ReO3-type MoO3 [#221], fixed ReO3 cell; PBE (remark: without LO-TO splitting); top optical phonon 554 cm-1; vs experimental value: unstrained MoO3 (orthorhombic alpha, Pnma): highest zone-centre phonon = 994 cm⁻¹ (powder, micro-Raman)
monoclinic copper chromium oxide (CuCrO2) [#12], biaxially strained by +0.5% in the (001) plane; PBEsol; lattice constant a 4.955 Å; lattice constant b 2.973 Å; lattice constant c 5.948 Å; density 5.795 g/cm³; mean distance to the nearest neighbour 1.872 Å; shortest distance from Cu to its first shell of neighbours 1.838 Å
orthorhombic calcium aluminum hafnium oxide (CaAl2HfO6) [#44]; PBE; energy of formation -3.08 eV/atom
monoclinic cobalt ruthenium nickel germanide (CoRuNi2Ge4) [#6]; PBE; density of states within about 0.2 eV of the Fermi level 0.406 states/eV per atom